Computed values

* rhombohedral In₂GeSe₂ (R3m): r2SCAN+rVV10 formation energy from the elements -0.52 eV atom⁻¹
* monoclinic BiNbO₄ (P2₁): SCAN average volume per atom 18.7 A^3/atom; vs measured: BiNbO4 (P-1): volume = 13.55 Å³/atom (diffraction)
* monoclinic HfMo₂O₅ (C2/m): r2SCAN largest atomic magnetic moment 0.49 Bohr magnetons, μ0M 0.00 T, energy advantage of parallel spin alignment over the best alternative arrangement -4 meV per magnetic atom
* trigonal Fe₂RuO₅ (P3̄c1): r2SCAN+U average volume per atom 10.2 A^3/atom
* V2SiO5 (Fddd): r2SCAN+U maximum altermagnetic spin splitting 0.17 eV, mean altermagnetic band splitting 0.049 eV, energy by which the lowest altermagnetic ordering is favored over its best non-AM competitor 0.8 meV per magnetic atom
* hexagonal Ti₄VMoC₃N₃ (P6₃mc): r2SCAN average volume per atom 9.6 A^3/atom
* trigonal Ba₅P₂F₄ (P3m1): r2SCAN K0 34 GPa
* monoclinic ordered Cd₀.₄Zn₀.₆O (C2): r2SCAN magnetic moment per atom 0.00 Bohr magnetons per atom